Calculated properties

According to DFT-r2SCAN, barium molybdate(VI) (BaMoO₄) (space group Cmcm) has a bulk elastic modulus of 41 GPa. Experiment gives BaMoO4 (scheelite, I41/a) a bulk modulus of 56 GPa (high-pressure synchrotron powder X-ray diffraction).
At the DFT-r2SCAN level, CaNb2O6 (space group C2/m) (+1% biaxial strain in the (001) plane, other dimensions held) (remark: without LO-TO splitting) shows a maximum zone-center phonon frequency (no LO-TO splitting) of 857 cm^-1. In experiments on unstrained CaNb2O6 (Pbcn), the highest zone-centre phonon is 904 cm⁻¹ (powder, FT-Raman at room temperature).